First-principles data

With r2SCAN, we obtain for ordered Cd₀.₂₅Zn₀.₇₅S [P4̄3m] a volume of 20.9 Å³ per atom. Calculations on BiIrSe₂ [R3̄m] with r2SCAN+rVV10 yield a volume of 24.7 Å³ per atom. With r2SCAN, we obtain for Sr3LaFe2Mo2O12 [P-4] a volume of 12.3 Å³ per atom. Calculations on BaAg5 [P6/mmm] with r2SCAN+rVV10 yield a volume of 22.2 Å³ per atom. When BaAg5 (P6/mmm) is measured, the volume is 21.94 Å³/atom (diffraction). With r2SCAN, we obtain for α-SnS [Pnma] a volume of 25.5 Å³ per atom. When it is measured, the volume is 24.19 Å³/atom (diffraction). With r2SCAN+rVV10, we obtain for YBiO3 [P4/nmm] a volume of 15.5 Å³ per atom. With r2SCAN, we obtain for Zr5IrSb3 [P63/mcm] a volume of 21.4 Å³ per atom. With r2SCAN, we obtain for Cr₄AlSiB₄ [P2/m] a volume of 9.0 Å³ per atom. Calculations on RuGa₃ [P4₂/mnm] with r2SCAN yield a volume of 17.6 Å³ per atom. In the lab, it shows a volume of 17.56 Å³/atom (diffraction). With r2SCAN, we obtain for Ni₁₀Si₃O₁₆ [R3̄m] a volume of 9.3 Å³ per atom. Calculations on Pr3HfAs2F7 [P-3m1] with r2SCAN yield a volume of 16.0 Å³ per atom. With r2SCAN, we obtain for GeO₂ [I4₁/amd] a volume of 10.3 Å³ per atom. Measurements on GeO2 (P42/mnm) find a volume of 9.26 Å³/atom (diffraction).